PET-MAD-S 1.6 (machine-learned potential) predicts that tetragonal SnSi$_3$Se$_8$ in P$\bar{4}$, No. 81 has a mean atomic volume of 27.6 Å3/atom.
SevenNet-l3i5 (machine-learned potential) predicts that orthorhombic Sn$_3$GeO$_8$ in Cmmm, No. 65 has a mean atomic volume of 11.9 Å3/atom.
PBEsol predicts that CuAsSe2 in I-42d has a mean atomic volume of 23.9 Å3/atom.
PET-OMat-S (machine-learned potential) gives tetragonal Ca$_2$TiMnO$_6$ in P4/mmm, No. 123 a mean atomic volume of 11.3 Å3/atom.
PBEsol predicts that rhombohedral Li$_2$IrReO$_6$ in R3, No. 146 (-1% biaxial strain in the (0001) plane) has a mean atomic volume of 9.8 Å3/atom.
PET-OMat-S+D3(BJ) (machine-learned potential) predicts that Mo2Se3Te in P-3m1 has a mean atomic volume of 20.8 Å3/atom.
SevenNet-0 (machine-learned potential) predicts that epsilon-TaN in P$\bar{6}$2m, No. 189 (-3% biaxial strain in the (0001) plane) has a mean atomic volume of 11.2 Å3/atom. In the lab, unstrained TaN (P-62m) shows a volume of 11.34 Å³/atom (diffraction).
PBEsol gives orthorhombic Sr$_2$ScNbO$_6$ in Amm2, No. 38 (-1.5% biaxial strain in the (010) plane) a mean atomic volume of 13.0 Å3/atom.
r2SCAN gives WGeSi2O8 in P3m1 a mean atomic volume of 21.4 Å3/atom.
PBEsol predicts that Sc2O2Se in I4/mmm (at 10 GPa) has a mean atomic volume of 13.3 Å3/atom.
SevenNet-0 (machine-learned potential) predicts that monoclinic TaNbP$_2$ in Pc, No. 7 (+0.75% biaxial strain in the (001) plane) has a mean atomic volume of 16.2 Å3/atom.
GFN1-xTB (tight binding) gives SnGe5Si2 in R3m (+1.5% biaxial strain in the (0001) plane) a mean atomic volume of 25.1 Å3/atom.
r2SCAN predicts that triclinic MgCdHg$_3$ZnTe$_6$ in P1, No. 1 (+3.6% uniaxial strain along [010]) has a mean atomic volume of 34.3 Å3/atom.
PET-OMat-S (machine-learned potential) gives tetragonal BaCrO$_2$ in P4/mmm, No. 123 (-1% biaxial strain in the (001) plane) a mean atomic volume of 16.1 Å3/atom.
r2SCAN+rVV10 predicts that trigonal AlBNAs in P3m1, No. 156 has a mean atomic volume of 14.6 Å3/atom.
PET-OMat-S (machine-learned potential) gives orthorhombic Ba$_2$AuSbS$_4$ in Pmmm, No. 47 (at 1 GPa) (remark: doubtful: it relaxed to a cell whose proportions differ from the given one's by over 8%) a mean atomic volume of 28.9 Å3/atom.